PET-OMat-S (machine-learned potential) gives GaScY2N4 (No. 166) a Voigt–Reuss–Hill shear modulus of 62.57 GPa, a Hill Young's modulus EH of 167.0 GPa, a c11 of 301.3 GPa, a c12 of 125.1 GPa, a c13 of 81.47 GPa and a c33 of 334.6 GPa. LDA predicts that HfZr3Si4 (Pm) has a V/N of 17 Å³/atom. PBE predicts that tungsten digermanide (No. 139) has a V/N of 16 Å³/atom. HSE06@PBE predicts that germanium(IV) oxide (No. 56) (ε_biax = +4.5% in the (001) plane) has a computed energy gap of 4.6 eV. In experiments on unstrained GeO2 (amorphous), the optical gap is 5.63 eV. LAK predicts that a free-standing 2D crystal of HSnPO3 has an ionization energy of 6.2 eV. GW (G0W0 from PBE) predicts that tetragonal BaTiO3 (P4mm) has a computed energy gap of 3.3 eV. Experimentally, it has a band gap of 3.3 eV (tetragonal). r2SCAN gives wurtzite InN (P63mc) (at 3 GPa) a V/N of 15 Å³/atom. Experiment gives InN (P63mc) at ambient pressure a volume of 15.39 Å³/atom (diffraction). r2SCAN predicts that ZrHf2GeO8 (No. 3) has a ρ of 6.863 g/cm^3, a mean nearest-neighbour distance of 1.971 Å, a length of lattice vector a of 5.514 Å, a lattice parameter b of 5.526 Å, a length of lattice vector c of 5.836 Å and a conventional-cell β of 118.0 degrees. PBE predicts that GaInPSb (R3m) has a V/N of 29 Å³/atom. rSCAN predicts that ZrAl2BaO6 (No. 123) has a conduction-band effective mass of 0.66 mₑ. rev-vdW-DF2 predicts that CdCl2-type CoCl2 (R-3m) has a maximum local spin moment of 2.481 μB. Measurements on it find an ordered moment of 3.1 μB (rhombohedral, for Co, neutron diffraction). PBE+U gives SnMnF4 (No. 15) a length of lattice vector a of 11.82 Å, a lattice parameter b of 5.249 Å, a length of lattice vector c of 14.00 Å and a conventional-cell β of 99.00 degrees. r2SCAN gives Ti2SrB2O7 (No. 155) (fixed SrAl2B2O7 cell) a mean nearest-neighbour distance of 1.545 Å and an average Ti-site bond length (4 nearest neighbors) of 1.878 Å. PET-OMat-S+D3(BJ) (machine-learned potential) predicts that orthorhombic perovskite barium lead oxide (under uniaxial strain of -1.5% in the [100] direction, other dimensions fixed) has an E_strain of 2.107 meV per atom and an axial stress under uniaxial loading (tensile positive) of -2.840 GPa. PBEsol gives zinc-blende gallium(III) antimonide (No. 216) a Voigt–Reuss–Hill shear modulus of 30.51 GPa, a Hill Young's modulus EH of 76.25 GPa, a c11 of 79.94 GPa, a c12 of 36.22 GPa, a c44 of 38.13 GPa and a polycrystalline Poisson's ratio ν (Hill average) of 0.250. As measured, it has a shear modulus of 34.2 GPa (isotropic average of measured elastic constants), a Young's modulus of 88 GPa (zincblende, isotropic polycrystal average), a C11 of 88.4 GPa (cubic, single crystal), a C12 of 40.33 GPa (single crystal, 293 K, ultrasonic), a C44 of 42.8 GPa (single crystal, 302 K) and a Poisson's ratio of 0.3 (sphalerite). optB86b-vdW gives ordered Si0.5Ge0.3Sn0.2 (No. 160) a density of states N(E) averaged over approximately EF ± 0.2 eV of 0.040 states/eV per atom.